Calculated properties

- MgGaTe2I [P2/m]: DFT (PBEsol) (remark: doubtful) electronic DOS in a window of about ±0.2 eV centered on the Fermi energy 0.157 states/eV per atom
- L10 NiMn, pressure: 12 GPa: MEAM (force field) volume per atom 11 Å³ per atom; vs experimental value: NiMn (P4/mmm) at ambient pressure: volume = 11.89 Å³/atom (diffraction)